Simulation summary

formula; symmetry; system; method; remark; result; expt.
MgPb4S5; R-3m; -; HSE06; -; E_f -0.73 eV/atom; -
Sr3CaBa2F6; C2/m; -; optPBE-vdW; -; "density of states within about 0.4 eV of the Fermi energy 0.446 states/eV per atom; alloy formation enthalpy from the R-3m parent compounds BaSrF2 and CaSrF2 4.329 meV atom⁻¹"; -
VTaCu6Te8; P-4m2; -; LDA+U; -; V/N 24.2 Å^3/atom; -
Pt4VMnMo2; Cmmm; on the lattice of Ta2MnVPt4; AM05; -; magnetization M 0.31 μB/atom; -
ordered Ba0.5Sr0.5Cu2; P6/mmm; -; PET-OMat-S (machine-learned potential); -; V/N 23.4 Å^3/atom; -
InAl2P3; P3m1; at 2 GPa; HSE03; -; theoretical direct band gap 2.701 eV; -
In2Ge2Ga2Te3Se3; Amm2; -; r2SCAN; -; E_f -0.25 eV/atom; -
ZnBeGe2N4; I-4; at 3 GPa; BEEF-vdW; -; theoretical direct band gap 2.400 eV; -
α-VSr2O4; I4/mmm; +2% biaxial strain in the (001) plane; PBEsol; without LO-TO splitting; highest phonon wavenumber at q = 0 (without LO–TO splitting) 542 cm⁻¹; unstrained VSr2O4 (tetragonal K2NiF4-type, I4/mmm): highest zone-centre phonon 612 cm⁻¹ (ceramic, 13 K, infrared reflectivity)
beta1-AlCu3; -; -1.5% uniaxial strain along [111]; BLYP; -; V/N 12.9 Å^3/atom; -
Cu4Si; I4/m; +2.25% uniaxial strain along [001], other dimensions held; r2SCAN; without LO-TO splitting; highest phonon wavenumber at q = 0 (without LO–TO splitting) 271 cm⁻¹; -
Rb2HfIBr5; I4mm; -; r2SCAN; doubtful; CBM effective mass 1.35 mₑ; -
corundum-type vanadium sesquioxide; -; +2.4% uniaxial strain along [0001]; SOGGA11; -; "density of states within about 0.2 eV of the Fermi energy 0.582 states/eV per atom; spin polarization P close to the Fermi level 48.71 %; largest local magnetic moment (spin contribution) 1.056 Bohr magnetons"; unstrained V2O3 (R-3c): ordered moment 1.2 μB (for V)
Al3Ga2InSb6; P3m1; +2% biaxial strain in the (11-20) plane; PBEsol; without LO-TO splitting; highest phonon wavenumber at q = 0 (without LO–TO splitting) 308 cm⁻¹; -
Al2GaP3; P3m1; -0.8% uniaxial strain along [0001]; LDA; -; theoretical direct band gap 1.921 eV; -
Cu2As; Fm-3m; -; PBEsol; -; V/N 14.8 Å^3/atom; Cu2As (P4/nmm): volume 14.21 Å³/atom (diffraction)